* KInBr4 in Pnna: HSE calculated E_gap 4.10 eV
* MgAu3Ga in Pmmn, orthorhombic: r²SCAN calculated E_gap 0.00 eV
* CsMn(SCN)3 in P2_1/c, monoclinic: HSE calculated E_gap 4.24 eV
* Fe2Ni8Sn in C2/m, monoclinic: HSE calculated E_gap 0.00 eV
* RbMnCrSe3 in P21/m: r2SCAN+rVV10 calculated E_gap 1.21 eV
* Fe2Te3S in Pm, monoclinic: HSE calculated E_gap 0.00 eV
* HgI2Cl in P1, triclinic: r2SCAN+rVV10 calculated E_gap 2.02 eV
* Li2Ag(CO3)2 in P-1: HSE calculated E_gap 2.10 eV
* Sc5AsS4 in Immm, orthorhombic: HSE calculated E_gap 0.00 eV
* PtSi3P2 in P1, triclinic: HSE calculated E_gap 1.02 eV
* LaYPt2Ge4 in Immm: r²SCAN calculated E_gap 0.00 eV
* LiGaW2O8 in P2/c, monoclinic: HSE calculated E_gap 4.71 eV
* Tl2AgBrCl3 in Amm2, orthorhombic: HSE calculated E_gap 0.94 eV
* Ra2SrReO6 in R-3, rhombohedral: HSE calculated E_gap 1.17 eV
* Ba4Co6F19 in C2, monoclinic: r2SCAN+U calculated E_gap 1.29 eV
* MgCdSe2 in Pmc2_1, orthorhombic: HSE calculated E_gap 2.57 eV
* Sr3Pt3Ge in C2/m, monoclinic: r²SCAN calculated E_gap 0.00 eV
* chopinite Mg3(PO4)2 in P21/c: HSE calculated E_gap 7.30 eV
* BaPbP2O7 in Pnma, orthorhombic: HSE calculated E_gap 6.02 eV
* Zn3(AsO4)2·8H2O in C2/m: HSE calculated E_gap 5.42 eV
* Ti6RuTe2 in P-62m, hexagonal: r²SCAN calculated E_gap 0.00 eV
* zinc hexafluorostannate (ZnSnF6) in R-3, rhombohedral: GW (G₀W₀@r2SCAN) calculated E_gap 8.42 eV
* AlV2Te4 in Fd-3m, cubic: HSE calculated E_gap 0.00 eV
* PaSnSe3 in P2_1/m, monoclinic: HSE calculated E_gap 1.50 eV
* Mn2Fe2Ru in C2/m, monoclinic: r²SCAN calculated E_gap 0.00 eV
* LiTaF6 in Fm-3m: r²SCAN calculated E_gap 6.95 eV
* Ba2PdScO6 in Fm-3m: HSE calculated E_gap 0.00 eV
* La4Ni3Ag in Pmm2: r²SCAN calculated E_gap 0.00 eV
* Ca3LaMn4O12 in Pm, monoclinic: HSE calculated E_gap 0.00 eV
* VMnAlB2 in Amm2, orthorhombic: r²SCAN calculated E_gap 0.00 eV
* copper dithiocyanate (Cu(SCN)2) in P-1, triclinic: HSE calculated E_gap 2.27 eV [experimental value: optical gap = 1.3 eV (give or take 0.1, at an unstated temperature, by diffuse reflectance, on a powder)]
* SrLa3Cr4O12 in Cm, monoclinic: HSE calculated E_gap 0.00 eV